DFT results

Within HSE06+BSE, Mg2Nb2O7 (space group C2/m, monoclinic) is found to have a binding energy of the lowest direct exciton of 1.387 eV, an energy of the lowest bright exciton of 3.734 eV, a reflectance at 589 nm of 11.04 % and a refractive index at 589 nm of 1.995.
Within PET-OMat-S (machine-learned potential), Ru2PdNiSiGe3 (space group Pm) is found to have a volume of 15 Å³/atom.
Within DFT (PBEsol), Hg3SnSe3Te (space group Amm2) is found to have an elastic Debye temperature of 184.2 K.
Tl2S (space group P-3m1, trigonal) was studied in r2SCAN meta-GGA, where its elastic constant C44 equals 9.60 GPa, its Poisson's ratio (Hill average) equals 0.297, its longitudinal speed of sound in a polycrystal equals 1.742 km/s, its transverse speed of sound in a polycrystal equals 0.936 km/s and its elastic Debye temperature equals 98.22 K.
Within Stillinger-Weber (force field), ordered Cd0.2Hg0.4Zn0.4Se (space group R3m, rhombohedral) is found to have an elastic constant C44 of 20.10 GPa, a Poisson's ratio (Hill average) of 0.314, a longitudinal speed of sound in a polycrystal of 3.685 km/s, a transverse speed of sound in a polycrystal of 1.917 km/s and an elastic Debye temperature of 216.4 K.
Within HSE06+D3, C5H4N2O3Te2 (space group P-1, triclinic) is found to have a computed band gap of 2.9 eV.
MgTaAu6 (space group P4/mmm, tetragonal) was studied in r2SCAN meta-GGA, where its density of states within about 0.2 eV of the Fermi level equals 0.559 states/eV per atom.
YSc2SiC (space group P4/mmm, tetragonal) was studied in r2SCAN meta-GGA, where its formation energy equals -0.7 eV/atom.
Cu2Bi2O2SSe (space group P4mm, tetragonal) was studied in r2SCAN+D3(BJ), where its electron effective mass equals 0.27 m_e.
C4H4N8O2 (space group P21/c, monoclinic) (uniaxial strain ∥ [001]: +1.2%) was studied in rVV10, where its computed smallest direct gap equals 2.186 eV.
Within HSE06 hybrid DFT, CrIr2 (space group Cm) is found to have a volume of 13 Å³/atom.
VRhCoIr (space group Pmmm, orthorhombic) (biaxially strained by +1.6% in the (001) plane) was studied in BLYP, where its density of states within about 0.2 eV of the Fermi level equals 0.692 states/eV per atom and its mean Fermi velocity equals 3.943 10⁵ m/s.
Within r2SCAN meta-GGA, Sc2AuS (space group Cmcm, orthorhombic) is found to have a density of states within about 0.2 eV of the Fermi level of 0.491 states/eV per atom.
Within r2SCAN meta-GGA, fluorite-type PtAl2 (uniaxial strain ∥ [111]: +1%) is found to have a volume of 17 Å³/atom. Experimentally, unstrained PtAl2 (Fm-3m) has a volume of 17.20 Å³/atom (diffraction).
ordered Li3As0.5Sb0.5 (space group P-6m2, hexagonal) was studied in WC (remark: without LO-TO splitting), where its highest zone-center phonon equals 476 cm-1.
Sr3Zn4Si2 (space group C2/m, monoclinic) (biaxially strained by +0.75% in the (001) plane) was studied in SevenNet-0 (machine-learned potential), where its volume equals 25 Å³/atom.
Ca3GeO (space group Imma) (+1.5% uniaxial strain along [010]) was studied in DFT (PBEsol), where its volume equals 21 Å³/atom. Experiment gives unstrained Ca3GeO (Pm-3m) a volume of 21.14 Å³/atom (diffraction).
CePt2Zn3 (space group P6/mmm, hexagonal) was studied in MACE-MPA-0 (machine-learned potential), where its lowest optical phonon at the zone centre (negative if imaginary) equals 71.37 cm⁻¹.
Within DFT (PBEsol), ordered Rb2Te0.5S0.5Se2 (space group Cm, monoclinic) (+2.4% equibiaxial strain in (100), other strain components zero) is found to have a computed smallest direct gap of 0.825 eV.
Within PBEsol+DMFT, V2CAs2 (space group R-3m) (+1.5% biaxial strain in the (0001) plane, other dimensions held) is found to have a largest lasting moment of a d shell in the paramagnet of 0.160 μB, a largest instantaneous moment of a d shell of 1.780 μB and a mass enhancement of the quasiparticles of 1.157.
Within MACE-MPA-0 (machine-learned potential), MoCo2Ni (space group I4/mmm, tetragonal) is found to have a shear modulus (Hill average) of 139.2 GPa, a Young's modulus (Hill average) of 355.1 GPa, an elastic constant C11 of 416.3 GPa, an elastic constant C12 of 191.6 GPa, an elastic constant C13 of 186.9 GPa and an elastic constant C33 of 410.4 GPa.
Within PET-OMat-S (machine-learned potential), ZrCrW (space group P-4m2, tetragonal) is found to have a volume of 17 Å³/atom.
Within DFT (PBEsol), ordered AgAl0.25Ga0.75Se2 (space group C2, monoclinic) is found to have an electron effective mass of 0.06 m_e.
W2VSe6 (space group Cm, monoclinic) was studied in r2SCAN+D3(BJ), where its formation energy equals -0.7 eV/atom.
ordered Rb0.5Na0.5AgTe (space group P-3m1, trigonal) was studied in PET-MAD-S 1.6 (machine-learned potential), where its lowest optical phonon at the zone centre (negative if imaginary) equals 34.97 cm⁻¹.
NbS2 (space group P-6m2) (at 2 GPa) was studied in rev-vdW-DF2, where its volume equals 20 Å³/atom.
Within DFT-LDA, LiAc2OsSe6 (space group Fm-3m, cubic) is found to have a density of states within about 0.2 eV of the Fermi level of 0.915 states/eV per atom, an elastic constant C11 of 100.7 GPa, an elastic constant C12 of 61.05 GPa and an elastic constant C44 of -4.69 GPa.
Ba2HFBr2 (space group P-4m2, tetragonal) was studied in r2SCAN meta-GGA, where its formation energy equals -2.6 eV/atom.
Within HSE06+BSE, Sr2AgO2Br (space group R-3m, rhombohedral) is found to have a binding energy of the lowest direct exciton of 1.185 eV, an energy of the lowest bright exciton of 3.653 eV, an onset of strong absorption (10 per μm) of 3.754 eV, a reflectance at 589 nm of 12.35 % and a refractive index at 589 nm of 2.084.
Within PBEsol+D3(BJ), SO2 (space group Aea2) (at 0.5 GPa) is found to have a computed band gap of 2.7 eV.
TiZnGa2 (space group P4/mmm, tetragonal) was studied in WC, where its density of states within about 0.2 eV of the Fermi level equals 0.280 states/eV per atom and its mean Fermi velocity equals 6.781 10⁵ m/s.
Within evGW@r2SCAN, Na2PtC6N6 (space group P-31m, trigonal) is found to have a computed band gap of 10.1 eV.